formula; space group; theory; shear modulus of elasticity [GPa]; elastic modulus (E) [GPa]; observed
ScHf3Si4; Pm; r²SCAN; 89; 222; -
Cd4SeS3; Pmn21; r²SCAN; 16; 45; -
InGeTe; #166; GGA-PBEsol; 17; 41; -
ordered In0.875Ga0.125As; #216; r²SCAN+rVV10; 30; 77; -
BaCa2MgSi2O8; P-3; r²SCAN; 66; 166; -
SrZnSbF; #129; r²SCAN+rVV10; 20; 53; -
SrSbF5; #57; r²SCAN+rVV10; 22; 58; -
CaNi4P2; P42/mnm; r²SCAN; 82; 210; -
Hg3BeTe4; #215; r²SCAN+rVV10; 17; 46; -
ordered SnTe0.875Se0.125; #160; r²SCAN; 21; 51; -
Hg4BeIn2Te8; #119; r²SCAN+rVV10; 16; 41; -
BaCaSn; Pnma; r²SCAN; 20; 48; -
rock-salt SrTe; Fm-3m; r²SCAN+rVV10; 23; 58; -
TlTeI3; #1; r²SCAN; 3; 9; -
La4Bi3Se; #13; r²SCAN+rVV10; 32; 82; -
Gd2W3O12; #60; r²SCAN; 15; 40; -
tetragonal SnP; -; r²SCAN; 43; 105; -
Fe2CoAl; #47; r²SCAN; 73; 189; -
tetragonal BaO2; #139; r²SCAN; 40; 102; -
MnInAlS4; #82; r²SCAN+rVV10; 21; 54; -
AcIr2In2; P4/nmm; r²SCAN+rVV10; 26; 73; -
Cu2HgGeTe2Se2; #5; r²SCAN; 23; 62; -
V2PtC; P63/mmc; r²SCAN; 128; 330; -
Sc2RhIn; #123; r²SCAN+rVV10; 39; 102; -
YTaRu2; #225; r²SCAN; 77; 203; -
Fe3Co4Ge; P4/mmm; r²SCAN; 111; 281; -
Hf4GaGe; I422; r²SCAN; 91; 223; -
CaYO(BO3); #62; r²SCAN; 50; 129; -
Y2NiIn8; #123; r²SCAN; 30; 78; -
Ni7SbAs2; #139; r²SCAN; 34; 96; -
Al2GeO4(OH)2; #15; r²SCAN; 80; 198; -
Mn2AlB2 MAB phase; Cmmm; GGA-PBEsol; 168; 409; shear modulus = 102 GPa (with 9 to 12 vol% of impurity phases, at 300 K, by resonant ultrasound spectroscopy, on a polycrystal), Young's modulus = 243 GPa (with 9 to 12 vol% of impurity phases, at 300 K, by resonant ultrasound spectroscopy, on a polycrystal)